CrGeTe3 (R-3): theory against experiment

Bulk modulus: calculated: r²SCAN 21 GPa; r2SCAN+rVV10 30 GPa | measured: 48 GPa (298 K, Birch-Murnaghan fit with pressure derivative 4, high-pressure XRD)
Lattice thermal conductivity at 300 K: calculated: r2SCAN+rVV10 8.5 W/(m K) | measured: 1.8 W/(m K) (thermal conductivity, polycrystal, 300 K, laser flash)
Mean speed of sound: calculated: r2SCAN+rVV10 1.98 km/s | measured: 1.693 km/s (polycrystal, Debye average of longitudinal and transverse speeds); 1.985 km/s (polycrystal, Debye average of longitudinal and transverse speeds)
Highest zone-center phonon (calculated without LO-TO splitting): calculated: r2SCAN+rVV10 294 cm⁻¹; rVV10 266.5 cm⁻¹ | measured: 293.8 cm⁻¹ (layered van der Waals crystal, single crystal, 270 K, polarized micro-Raman); 296.6 cm⁻¹ (rhombohedral layered, single crystal, 100 K, polarised micro-Raman)
Longitudinal speed of sound: calculated: r2SCAN+rVV10 3.06 km/s | measured: 2.722 km/s (polycrystal)
Spin-wave stiffness: calculated: r2SCAN+rVV10 fit to orders 102 meV Å²; r2SCAN+rVV10 102 meV Å² | measured: 38 meV Å² (spin stiffness, give or take 7, a mean over directions, at low temperatures, from magnetisation by Bloch's law, on single crystals)